Calculated properties

zircon LuVO4, +2.4% biaxial strain in the (001) plane by r2SCAN (remark: without LO-TO splitting) -> top optical phonon 896 cm-1; vs measured: unstrained LuVO4 (I41/amd): highest zone-centre phonon = 901 cm⁻¹ (Raman)
tetragonal TiRh2Cu [P4/mmm] by PET-OMat-S (machine-learned potential) (remark: without LO-TO splitting) -> top optical phonon 233 cm-1
K3VO4 [I-42m] by r2SCAN (remark: without LO-TO splitting) -> top optical phonon 830 cm-1
Tl2ZrF6 [P-3m1], at 5 GPa by SOGGA (remark: without LO-TO splitting) -> top optical phonon 586 cm-1
NiAl [P6/mmm] by MACE-MPA-0 (machine-learned potential) (remark: without LO-TO splitting) -> top optical phonon 370 cm-1
rutile RuO2, +1.5% biaxial strain in the (110) plane by HSE06 (remark: without LO-TO splitting) -> top optical phonon 708 cm-1; vs measured: unstrained RuO2 (rutile, P42/mnm): highest zone-centre phonon = 716 cm⁻¹ (single crystal, B2g, highest of Raman-active modes only, Raman scattering)
rhombohedral NaZr2BiTe2 [R-3m], at 3 GPa by r2SCAN (remark: without LO-TO splitting) -> top optical phonon 205 cm-1
VPt3 [Pm-3m], +1.5% uniaxial strain along [001] by HISS (remark: without LO-TO splitting) -> top optical phonon 213 cm-1
tetragonal BaScGa [P4/nmm] by HISS (remark: without LO-TO splitting) -> top optical phonon 207 cm-1
Zn4SeTe3 [R-3m], on the lattice of Sn4SeTe3 by r2SCAN (remark: without LO-TO splitting) -> top optical phonon 106 cm-1
trigonal SnSeTe [P-3m1], on the lattice of TiSeTe by rev-vdW-DF2 (remark: without LO-TO splitting) -> top optical phonon 231 cm-1
tetragonal W2Pt [I4/mcm] by N12 (remark: without LO-TO splitting) -> top optical phonon 277 cm-1